Simulation summary

In experiments on O5Ta2 (Pmmm), the volume is 12.73 Å³/atom (diffraction). Calculations on orthorhombic O5Ta2 (Pmmn) with PET-MAD-S 1.6 (machine-learned potential) yield a volume of 13.8 Å³ per atom.

When MoO3 (Pnma) is measured, the volume is 12.68 Å³/atom (diffraction). With r²SCAN, we obtain for MoO3 (P6322) a volume of 11.8 Å³ per atom.

With r²SCAN, we obtain for YSH (P-6m2) a lattice constant a of 3.744 Å, a lattice constant c of 3.748 Å, a density of 4.453 g/cm³, a mean distance to the nearest neighbour of 2.394 Å, a shortest distance from S to its first shell of neighbours of 2.861 Å and a longest distance from S to its first shell of neighbours of 2.861 Å.

With r²SCAN+rVV10, we obtain for Ba3P2O2Se6 (P-3m1) (on the lattice of Ba3P2O2S6) a theoretical smallest direct gap of 1.027 eV.

Calculations on chalcopyrite AlAs2Ga with PBEsol yield a volume of 22.8 Å³ per atom.

Calculations on tetragonal Al2CoNi (P4/mmm) with LDA yield a net moment of 0.03 μB per atom.

Calculations on tetragonal AcBrS (P4/nmm) with r²SCAN+SOC yield an energy of formation of -2.55 eV per atom.

Calculations on tau-MnAl (P4/mmm) with PBEsol yield a lowest optical phonon at the zone centre (negative if imaginary) of 296.9 cm⁻¹.

With r²SCAN, we obtain for hexagonal InScSe2 (P63/mmc) (under biaxial strain of +1% in the (0001) plane) an energy relative to the unstrained cell of 1.426 meV/atom and a mean in-plane stress, positive in tension of 0.887 GPa.

Calculations on hexagonal GaKSi (P63/mmc) with mBEEF yield an energy of formation of -0.14 eV per atom.

With SG4, we obtain for cubic CuPt6Sb (Fm-3m) a bulk modulus of 246 GPa.

With PBEsol, we obtain for orthorhombic B2Co2Nb (Fmmm) a volume of 9.4 Å³ per atom.

With MACE-MPA-0 (machine-learned potential), we obtain for tetragonal La2O2Sb (I4/mmm) an energy of formation of -2.84 eV per atom.

Calculations on rhombohedral K2O8PbSe2 (R-3m) (under biaxial strain of -0.8% in the (11-20) plane) with HSE06 yield a theoretical band gap of 5.28 eV.

With PET-OMAD-S (machine-learned potential), we obtain for rhombohedral Bi4CdIn4S (R3m) an energy of formation of -0.03 eV per atom.

With HSE06, we obtain for rhombohedral BiP2RbZn4 (R-3m) (at the lattice parameters of RbCd4P2Bi) a theoretical band gap of 0.00 eV.

With PET-OMat-S (machine-learned potential), we obtain for Ba2AlSi3 (Imm2) (remark: without LO-TO splitting) a top optical phonon of 372 cm⁻¹.

With r²SCAN, we obtain for tetragonal Br5Cs2STa (I4mm) a static permittivity of 6.4.

With PET-OMat-S+D3(BJ) (machine-learned potential), we obtain for monoclinic La4N2O3 (C2/m) a shear modulus (Hill average) of 35.18 GPa, a Young's modulus (Hill average) of 93.14 GPa, a Poisson's ratio (Hill average) of 0.324, a longitudinal speed of sound in a polycrystal of 4.689 km/s, a transverse speed of sound in a polycrystal of 2.394 km/s and an elastic Debye temperature of 299.3 K.

With r²SCAN, we obtain for monoclinic Ca4SSe7Si2 (Pm) (under biaxial strain of -0.8% in the (100) plane) a longest distance from Se to its first shell of neighbours of 2.289 Å and a strain normal to the (100) plane of 0.603 %.

With AM05, we obtain for tetragonal Ba2H2Se (I4/mmm) a volume of 23.6 Å³ per atom.

Calculations on cubic CdNY3 (Pm-3m) with PET-MAD-S 1.6 (machine-learned potential) yield an energy of formation of -1.03 eV per atom.

With r²SCAN, we obtain for Zn2Pb3Te5 (I-4m2) a volume of 38.8 Å³ per atom.

Calculations on hexagonal MoPd5 (P-62m) with PET-OMAD-S (machine-learned potential) yield an elastic constant C44 of 56.91 GPa, a Poisson's ratio (Hill average) of 0.354, a longitudinal speed of sound in a polycrystal of 5.166 km/s, a transverse speed of sound in a polycrystal of 2.453 km/s and an elastic Debye temperature of 336.8 K.